[PET-MAD-S 1.6 (machine-learned potential)] bismuth fluoride [Pm3̄m, #221]: atomic volume = 23.3 Å³/atom [measured: BiF3 (Fm-3m): volume = 12.09 Å³/atom (295 K, diffraction)]
[GGA-PBE] PtNiSi₂ [Pmn2₁, #31]: formation enthalpy = -0.55 eV atom⁻¹
[PW91] ordered Hf₀.₅Zr₀.₅O₂ [P4̄m2, #115], neutral vacancy on the O sublattice (next to 2 Zr), 24-atom host supercell, chemical potentials taken from the elemental phases: defect formation enthalpy ΔH_f = 6.05 eV
[GGA-PBE] CoPtNi(100) surface [P4/nmm, #129], thickness t = 5.3 Å (remark: doubtful: it includes the strain energy of another functional's geometry): surface energy σ = 1.95 J/m^2
[GGA-PBE] GaAl₄PAs₄(112̄0) surface [R3m, #160], thickness t = 8.0 Å: ionization potential = 5.34 eV
[GGA-PBE] anti-NiAs-type niobium mononitride(112̄0) surface, thickness t = 5.9 Å (remark: doubtful: it includes the strain energy of another functional's geometry): surface energy σ = 2.66 J/m^2
[rev-vdW-DF2] TaInPI [P3m1, #156]: formation enthalpy = -0.29 eV atom⁻¹
[PET-OMat-S (machine-learned potential)] In₂Ga₄As₅N [Cm, #8]: highest zone-center phonon frequency of the computed cell = 497.8 1/cm
[HSE06@PBE] BiInSe₃ [R3m, #160]: calculated energy band gap = 0.85 eV [measured: BiInSe3 (alloy, R-3m): band gap = 0.85 eV (film, optical)]
[r2SCAN meta-GGA] Nb₂V₂CN₃(010) surface [Cm, #8], thickness t = 4.6 Å: WF = 3.92 eV
[PBE+D3(BJ)] SbSeI [Pnma], As substituting for Se, 1 in 8: substitution energy = 1.45 eV
[r2SCAN+D3(BJ)+SOC] In₃Sn(010) surface [Cm, #8], thickness t = 5.5 Å: N(E) within ~0.2 eV of E_F = 0.684 states/eV per atom
[PBE+D3] Janus SnSSe, 2D sheet, 4-layer: average electron effective mass = 0.36 m₀
[GGA-PBEsol] AlGa₂P₃ [I4̄m2, #119], neutral vacancy on the P sublattice (next to 2 Al and 2 Ga), 30-atom host supercell: average outward displacement of the defect's nearest neighbors = -0.233 angstrom, largest host-atom relaxation distance = 0.355 angstrom
[SevenNet-l3i5 (machine-learned potential)] Sc2O3 [R-3c]: formation enthalpy = -3.52 eV atom⁻¹ [measured: Sc2O3 (Ia-3): formation enthalpy = -1906.7 kJ/mol (298 K)]
[GGA-PBE] Hf₂GeSiO₈ [Pm, #6]: calculated energy band gap = 2.39 eV
[GGA-PBEsol] MnCoS₂ [P3̄m1, #164]: magnetization M = 0.55 μB per atom
[GGA-PBE] CdHgSSe(112̄0) surface [P3m1, #156], thickness t = 4.2 Å: ionization potential = 5.65 eV
[LAK] GeBiSbTe4 [R3m] (remark: doubtful: the gap is so narrow that the bands may be inverted): harmonic mean of the directional hole effective masses = 0.132 m₀
[GGA-PBE] Cd₃ZnSe₂Te₂(010) surface [Cm, #8], thickness t = 4.4 Å: ionization potential = 5.58 eV
[GGA-PBEsol] hexagonal gallium(III) nitride(101̄0) surface, thickness t = 5.5 Å: ionization potential = 5.81 eV [measured: GaN (P63mc): ionisation energy = 7.5 eV (p-type; sum of electron affinity and band gap)]
[SevenNet-l3i5 (machine-learned potential)] Hf₅Al₂C₃ [R3̄m, #166]: Hill shear modulus = 73.51 GPa, Young's modulus E in the Hill approximation = 187.9 GPa, elastic tensor component C11 = 254.3 GPa, elastic tensor component C12 = 100.6 GPa, elastic tensor component C13 = 90.61 GPa, elastic tensor component C33 = 208.1 GPa
[r2SCAN meta-GGA] Na₄SeSO₈ [F222, #22], substitutional Cl impurity at the O site (4-fold site), on 1 of 16 sublattice sites: net spin magnetisation per cell = 1 μ_B, maximum spin magnetic moment on a single atom = 0.216 μ_B
[PBE+D3(BJ)] antimony(III) selenide [Pnma, #62], 2D sheet, 4-layer: EA = 4.22 eV [measured: Sb2Se3 (Pnma): electron affinity = 4.15 eV]
[r2SCAN+D3(BJ)] BiSbTe₃ [P2/m, #10], 2D sheet, 1 monolayer (remark: doubtful): harmonic mean of the directional hole effective masses = 0.264 m₀
[GGA-PBEsol] PdNiSi₂ [Pmn2₁, #31], neutral Pd-on-Ni antisite defect, 32-atom host supercell: N(E) within ~0.4 eV of E_F = 0.282 states/eV per atom
[HSEsol] Cu₂InAlO₄(101̄0) surface [P3̄m1, #164], thickness t = 13.3 Å: calculated E_g^dir = 2.122 eV
[SCAN] Rb₂KAsClF₅ [I4mm, #107] (remark: doubtful: it includes the strain energy of another functional's geometry): formation enthalpy = -2.56 eV atom⁻¹
[HSE06@PBE] InAlN2 [Pna21], (100) surface, 8.6 Å film: ionization potential = 6.10 eV
[PET-MAD-S 1.6+D3(BJ) (machine-learned potential)] Rb₄B₄Se₉S₃ [P1, #1]: B_0 = 21 GPa
[PBE0@PBE] ordered Sn₀.₅Ge₀.₅O₂ [Cmmm, #65]: calculated widest band gap in the vicinity of the Fermi level = 3.506 eV, calculated highest occupied to lowest unoccupied eigenvalue gap = 3.506 eV
[SevenNet-0 (machine-learned potential)] Ge₂BiSbTe₅ [Cm, #8], neutral vacancy on the Bi sublattice, 36-atom host supercell, chemical potentials taken from the elemental phases: defect formation enthalpy ΔH_f = 0.49 eV